DFT results

Zn₄KP₃ (#166) | LAK | average volume per atom: 20.6 Å³ per atom; vs experiment: volume = 20.19 Å³/atom (200 K, diffraction)
B2 caesium bromide | r2SCAN+rVV10 | average volume per atom: 38.7 Å³ per atom
Ru₃CaB₂ (#191) | r²SCAN | average volume per atom: 13.2 Å³ per atom
Mo₅Si₂N₈ (#160) | PBE | average volume per atom: 10.9 Å³ per atom